Computed values

According to r2SCAN, B_i^0 in Ag2 Au1 In2 Pd2 (space group #12) (28-atom cell) has a density of states within about 0.4 eV of the Fermi level of 0.283 states/eV per atom.
At the HSEsol level, Au_Ti^0 in Au4 Ti1 Zn3 (space group #123) (32-atom cell) shows a density of states within about 0.4 eV of the Fermi level of 0.368 states/eV per atom.
At the r2SCAN level, ordered Ba0.5Sr1.5CuSi2O7 (space group #8) shows a calculated band gap of 1.1 eV.
At the r2SCAN level, Ga_Sn in Fe1 Nb6 Sn2 (space group #157) (1 in 6) shows a lattice constant a of 7.400 Å, a lattice constant c of 3.403 Å, a mean distance from the doped site to its 9 nearest neighbours of 2.773 Å and a change in volume per atom of -1.411 %.
According to HSE06, Ag1 Cu1 S4 Si1 Zn1 (space group #82) has a volume of 20 Å³/atom.
According to PBEsol, the monazite-type strontium selenate(001) surface (10.4 Å film) has a surface energy of 0.4 J/m2.
At the r2SCAN level, the Ag8 Cr1(001) surface (space group #139) (4.1 Å film) (remark: doubtful) shows a work function of 4.3 eV.
At the HSE03 level, Ca1 Mg2 Rh1 (space group #62) shows a density of states within about 0.4 eV of the Fermi level of 0.417 states/eV per atom.
At the r2SCAN level, Rh8 W1 (space group #139) shows a lattice constant a of 8.101 Å, a lattice constant c of 3.814 Å, a density of 13.36 g/cm³, a mean distance to the nearest neighbour of 2.659 Å and a mean distance from Rh to its 12 nearest neighbours of 2.703 Å.
According to PBEsol, Vac_Pt^0 (5-fold site) in Ag1 Ca2 Ge4 Pt3 (space group #115) (30-atom cell) has a density of states within about 0.4 eV of the Fermi level of 0.459 states/eV per atom.
According to HSE06, ordered Hg0.4Zn0.6S (space group #44) has a calculated band gap of 1.6 eV.
According to sX-LDA, a film with its surfaces parallel to the (10-11) planes of aluminium diboride (AlB2) (about 10 Å thick, with In for the outermost Al) has a calculated band gap of 0.0 eV.
According to r²SCAN+SOC, Nb_Al in A15 V3Al (25% Nb) has a density of states within about 0.4 eV of the Fermi level of 1.200 states/eV per atom.
Experiment gives Zn3N2 (Ia-3) an optical gap of 1.25 eV (film, optical transmission). At the HSE06 level, cubic trizinc dinitride shows a calculated widest gap near the Fermi level of 0.938 eV and a calculated gap between filled and empty levels of 0.938 eV.
At the HISS level, Ag8 Ga4 Sr1 (space group #2) shows a density of states within about 0.4 eV of the Fermi level of 0.247 states/eV per atom.
According to PET-OMat-S (machine-learned potential), Mg1 Ti5 (space group #187) has a volume of 18 Å³/atom.
At the vdW-DF-C09 level, Pd2AgSn (space group C2/m) (remark: doubtful: the average over energy may be far from the value at the Fermi level itself, and can even change the other way) shows a density of states within about 0.4 eV of the Fermi level of 0.458 states/eV per atom.
At the r2SCAN level, the Ge1 Ni1 V1(010) surface (space group #11) (12.1 Å film) shows a density of states within about 0.2 eV of the Fermi level of 0.744 states/eV per atom.
According to OFR2, Hf3TiBi4 (space group Pmmn) has a density of states within about 0.4 eV of the Fermi level of 0.792 states/eV per atom.
According to PBEsol, the (100) surface of FeIr2 (space group C2/m) (9.3 Å film) (remark: not the ground state) has a magnetic moment of 0.8 μB/atom.
According to TM, O substituting for C (next to 3 Hf and 3 W) in Hf2Nb2WC5 (space group R3m) (1 in 20) has a density of states within about 0.4 eV of the Fermi level of 0.294 states/eV per atom.
Experimentally, LaAg3Al2 (P6/mmm) has a = 5.565, c = 4.521 Å (diffraction). According to r2SCAN, LaAg3Al2 (space group P6/mmm) has a lattice constant a of 5.742 Å and a lattice constant c of 4.252 Å.
According to HSE06, Bi_Ni in Al1 La3 Ni1 S7 (space group #173) (1 in 4) (remark: not the ground state; doubtful) has a calculated widest gap near the Fermi level of 1.559 eV.
According to HSE06, O_i^0 in cobaltosic oxide (Co3O4) (space group #227) (28-atom cell) has a calculated widest gap near the Fermi level of 3.001 eV, a calculated gap between filled and empty levels of 3.001 eV, a net spin moment of the cell of 0.000 μB and a largest spin moment on one atom of 2.531 μB.
At the r²SCAN+D3(BJ) level, a neutral Cl interstitial in Rb2PdF2Cl2 (space group Pmm2) (28-atom cell) shows a net spin moment of the cell of 1 μB and a largest spin moment on one atom of 0.367 μB.
At the SG4 level, Se_S (site 1 of 2) in Ir1 K1 S2 (space group #160) (1 in 14) shows a calculated widest gap near the Fermi level of 1.135 eV and a calculated gap between filled and empty levels of 1.135 eV.
At the vdW-DF-C09 level, P_Ga^0 (site 7 of 8) in ordered GaP0.25As0.75 (space group #156) (48-atom cell) shows a net spin moment of the cell of 0.001 μB and a largest spin moment on one atom of 0.001 μB.
At the r2SCAN level, Au_Co in Co1 Fe7 (space group #69) (1 in 4) (remark: doubtful: it relaxed to a cell whose proportions differ from the given one's by over 8%) shows a density of states within about 0.4 eV of the Fermi level of 0.609 states/eV per atom, a spin polarisation near the Fermi level of -54.40 %, a net spin moment of the cell of 83.34 μB and a largest spin moment on one atom of 2.958 μB.
According to HSE06, the Bi2 Fe1 Hf1 O6(010) surface (space group #14) (9.0 Å film) has a magnetic moment of 0.4 μB/atom.
According to HSE06, Ag_Ir (4-fold site) in B2 Ir5 Mg2 Ti1 (space group #127) (1 in 20) has a density of states within about 0.4 eV of the Fermi level of 0.143 states/eV per atom.
According to LDA, Cd_Sc in strontium scandate (SrSc2O4) (space group #227) (1 in 8) (remark: doubtful: it includes the strain energy of another functional's geometry) has a substitution energy of 8.1 eV.
According to r2SCAN, Mg_i^0 in Mg4 Pd2 Sn5 (space group #10) (33-atom cell) has a density of states within about 0.4 eV of the Fermi level of 0.363 states/eV per atom.